DFT results

We ran r²SCAN on hexagonal Cs3SeS2 (space group P-62m, #189) and found that its V/N is 41.9 A^3/atom.
In experiments on MnNb2O6 (Pbcn), the volume is 11.73 Å³/atom (diffraction). We ran r²SCAN+U on monoclinic MnNb2O6 (space group C2/m, #12) and found that its V/N is 12.7 A^3/atom.
When hexagonal ScPdBe (space group P63/mmc, #194) (spin-restricted) is calculated with r²SCAN, the V/N is 15.5 A^3/atom.
We ran HSE on tetragonal Y2Ti2O5Se2 (space group I4/mmm, #139) and found that its V/N is 15.6 A^3/atom.
When rhombohedral K2Fe5O10 (space group R3, #146) is calculated with r²SCAN+U, the V/N is 11.5 A^3/atom.
We ran r²SCAN on Ba3La4O9 (space group R3) and found that its V/N is 19.8 A^3/atom.
As measured, CsF (Fm-3m) has a volume of 27.11 Å³/atom (diffraction). We ran r²SCAN+rVV10 on CsCl-type CsF (space group Pm-3m) and found that its V/N is 23.3 A^3/atom.
We ran r²SCAN on rhombohedral Mg2TiSiO6 (space group R3, #146) and found that its V/N is 9.5 A^3/atom.
When tetragonal RuIrO4 (space group I41md, #109) is calculated with r²SCAN, the V/N is 10.5 A^3/atom.
We ran r²SCAN on rhombohedral Cu5Ni3O8 (space group R-3m, #166) and found that its V/N is 10.4 A^3/atom.
When LaLu2O3F3 (space group Cm) is calculated with HSE, the V/N is 13.7 A^3/atom.
When hexagonal La3Rh10Ge5 (space group P-62m, #189) (spin-restricted) is calculated with r²SCAN, the V/N is 17.5 A^3/atom.
We ran r²SCAN on Ru2VIn (space group Fm-3m) and found that its V/N is 14.8 A^3/atom.
We ran r²SCAN on MgScS2 (space group I41/amd) (no spin) and found that its V/N is 17.7 A^3/atom.
When monoclinic Cu2InS3 (space group Cc, #9) is calculated with r²SCAN+rVV10, the V/N is 19.6 A^3/atom.
When monoclinic CuNi4O8 (space group C2/m, #12) is calculated with r²SCAN+U, the V/N is 10.4 A^3/atom.
When hexagonal FeReN2 (space group P63/mmc, #194) is calculated with r²SCAN, the V/N is 9.9 A^3/atom.
We ran GGA-PBE on cubic Cs3NaS (space group Pm-3m, #221) and found that its V/N is 65.0 A^3/atom.
When rhombohedral Ba2SeS (space group R-3m, #166) is calculated with GGA-PBE, the V/N is 35.0 A^3/atom.
We ran GGA-PBE on hexagonal Mg3W2B10 (space group P6/mmm, #191) and found that its V/N is 9.2 A^3/atom.
We ran GGA-PBE on sulvanite Cu3TaTe4 and found that its V/N is 27.2 A^3/atom.
We ran r²SCAN+rVV10 on rhombohedral AgCuF6 (space group R-3, #148) and found that its V/N is 11.9 A^3/atom.
We ran GGA-PBE on orthorhombic TiWP2 (space group Imm2, #44) and found that its V/N is 14.8 A^3/atom.
We ran GGA-PBE on orthorhombic La2Zn7 (space group Cmcm, #63) and found that its V/N is 19.7 A^3/atom.
When trigonal Tl4PbO3 (space group P3m1, #156) is calculated with HSE, the V/N is 23.6 A^3/atom.
As measured, Br (Cmce) has a volume of 32.99 Å³/atom (170 K, diffraction). We ran r²SCAN+D3 on orthorhombic Br (space group Immm, #71) and found that its V/N is 30.2 A^3/atom.
We ran GGA-PBE on rhombohedral Li3Tc2O8 (space group R-3m, #166) and found that its V/N is 12.4 A^3/atom.
Experiment gives ZnIn2S4 (R3m) a volume of 22.90 Å³/atom (diffraction). When orthorhombic ZnIn2S4 (space group Cmmm, #65) is calculated with GGA-PBE, the V/N is 21.7 A^3/atom.
When orthorhombic MnTiO2F2 (space group Pmmm, #47) is calculated with r²SCAN+U, the V/N is 11.7 A^3/atom.
When orthorhombic Cs2EuMg2Te4 (space group Ibam, #72) is calculated with GGA-PBE, the V/N is 44.0 A^3/atom.
We ran r²SCAN on BaTa2O6 (space group P-31m) and found that its V/N is 15.7 A^3/atom.
When cubic LiZrPtGa (space group F-43m, #216) is calculated with r²SCAN, the V/N is 15.7 A^3/atom.